Within DFT-PBEsol, rhombohedral Al2GaIn2P5 in #160 is found to have a formation enthalpy of -0.37 eV/atom.
Within DFT-PBE, trigonal MgS2Se2Zn3(11-20) in #156 (10.0 Å film) is found to have an E_vac − E_CBM of 3.69 eV.
The (10-10) surface of Zr2CN in R-3m (3.8 Å film) was studied in DFT (LDA) (remark: doubtful: it includes the strain energy of another functional's geometry), where its specific surface energy equals 2.95 J/m^2.
cubic Ru3Ta in #221 was studied in LAK, where its average DOS within approximately ±0.4 eV of the Fermi level equals 1.034 states/eV per atom.
Within DFT-PBEsol, a neutral Sc vacancy (site 1 of 3) in rhombohedral BiO6Sc3 in #146 (40-atom cell) is found to have an average outward displacement of the defect's nearest neighbors of 0.216 Å and a largest atomic shift in the host crystal of 0.392 Å.
tetragonal CoNbSn in #119 (under -1.5% of biaxial strain in the (001) plane) was studied in DFT-PBEsol, where its cell length a equals 4.103 Å and its c-axis length equals 5.950 Å.
Within MACE-MPA-0 (machine-learned potential), BaPbZr2O6 in Pmm2 is found to have a polycrystalline shear modulus in the Voigt-Reuss-Hill approximation of 64.74 GPa and an aggregate Young's modulus Y (VRH) of 167.8 GPa.
A neutral O vacancy (site 4 of 4) in orthorhombic Mg5O6Zn in #65 (24-atom cell) was studied in DFT-r2SCAN, where its average outward displacement of the defect's nearest neighbors equals -0.035 Å and its largest atomic shift in the host crystal equals 0.279 Å.
Within DFT-r2SCAN, cubic Br3CsPb is found to have an average volume per atom of 42.0 A^3/atom. Measurements on it find a volume of 40.45 Å³/atom (diffraction).
rhombohedral Fe6Ge4Li(0001) in #166 (12.7 Å film) was studied in DFT-PBEsol (remark: not the ground state), where its density of states at the Fermi level equals 0.740 states/eV per atom, its spin polarization around the Fermi energy equals -70.01 % and its largest on-site spin moment equals 1.931 μ_B.
S substituting for Br in RbSn2AsBr2 in P-6m2 (1 in 8) was studied in DFT-PBE (remark: doubtful), where its net magnetic moment of the simulation cell (spin only) equals 0.000 μ_B and its largest on-site spin moment equals 0.000 μ_B.
trigonal AlAs2In2Sb in #156 was studied in DFT-PBEsol, where its cell length a equals 4.303 Å, its c-axis length equals 10.63 Å, its mass density equals 5.147 g/cc, its mean nearest-neighbor separation equals 2.611 Å and its In–neighbour distance averaged over the 4 closest atoms equals 2.673 Å.
Within DFT-PBE, a (100) film of ZrO2 (about 9 Å thick, with Ti for the outermost Zr) is found to have a computed E_g of 1.67 eV.
K in Im-3m was studied in DFT-PBEsol (remark: doubtful), where its average volume per atom equals 69.2 A^3/atom. In the lab, it shows a volume of 71.77 Å³/atom (66 K, diffraction).
hexagonal InTe in #194 was studied in r²SCAN+D3(BJ), where its formation enthalpy equals -0.45 eV/atom. Experimentally, InTe (I4/mcm) has a formation enthalpy of -17.2 kcal/mol (298 K).
Within DFT-PBEsol, rhombohedral Ge4NiRu(11-20) in #166 (4.1 Å film) is found to have an average DOS within approximately ±0.2 eV of the Fermi level of 0.462 states/eV per atom.
tetragonal GeSiW(110) in #107 (4.6 Å film) was studied in SevenNet-0 (machine-learned potential), where its specific surface energy equals 0.99 J/m^2.
A neutral Si vacancy in tetragonal GeHfN8Si4 in #82 (28-atom cell, from the pure elements) was studied in SevenNet-0 (machine-learned potential), where its formation enthalpy equals 9.71 eV.
Within DFT (LDA), monoclinic Al5In(010) in #12 (18.2 Å film) (remark: doubtful: it includes the strain energy of another functional's geometry) is found to have a specific surface energy of 1.01 J/m^2.
ilmenite NaNbO3(10-11) (4.5 Å film) was studied in DFT-r2SCAN, where its E_vac − E_CBM equals 2.49 eV.
Within DFT-PBEsol, cubic Se3Te5 in #221 is found to have an average volume per atom of 27.6 A^3/atom.
Within DFT (LDA), monoclinic Al3InN4(010) in #8 (8.0 Å film) is found to have an E_vac − E_CBM of 4.15 eV.
Within DFT-r2SCAN, 2H-AlP is found to have a cell length a of 3.866 Å and a c-axis length of 6.353 Å.
Within DFT-PBE, trigonal CoNi2Si6(10-10) in #164 (13.2 Å film) is found to have an average DOS within approximately ±0.2 eV of the Fermi level of 0.315 states/eV per atom.
Within SevenNet-l3i5 (machine-learned potential), Ti2TaNbNi4Al8 in Fmm2 is found to have a formation enthalpy of -0.41 eV/atom.
2H delafossite AgCoO2 was studied in MACE-MPA-0 (machine-learned potential), where its average volume per atom equals 11.5 A^3/atom.
A sheet of Cd3Br4Cl2 in P-1 (2 layers) was studied in r²SCAN+D4, where its ionization energy equals 7.70 eV.
Within DFT-r2SCAN, MnNiP in P-62m (remark: doubtful: the average over energy may be far from the value at the Fermi level itself, and can even change the other way) is found to have a spin polarization around the Fermi energy of -22.65 %.
Within rev-vdW-DF2, a La atom occupying a Zr lattice site in orthorhombic HfO8TiZr2 in #65 (12.5% La) is found to have a computed max. energy gap near E_F of 2.477 eV and a computed ε(lowest unoccupied) − ε(highest occupied) of 0.000 eV.
Within rSCAN, a neutral As vacancy (site 2 of 3) in tetragonal As2Mg3 in #137 (40-atom cell, Mg-rich) (remark: doubtful: it includes the strain energy of another functional's geometry) is found to have a formation enthalpy of 1.84 eV.
A neutral Se vacancy (site 6 of 6) in trigonal Al3Ga5S2Se6 in #156 (48-atom cell) was studied in HSE06@PBE, where its computed max. energy gap near E_F equals 1.171 eV and its computed ε(lowest unoccupied) − ε(highest occupied) equals 1.171 eV.
Within PBE+D3(BJ), a sheet of SnPt2SSe5 in Cm (1 layer) is found to have a cleavage energy of 0.49 J/m^2.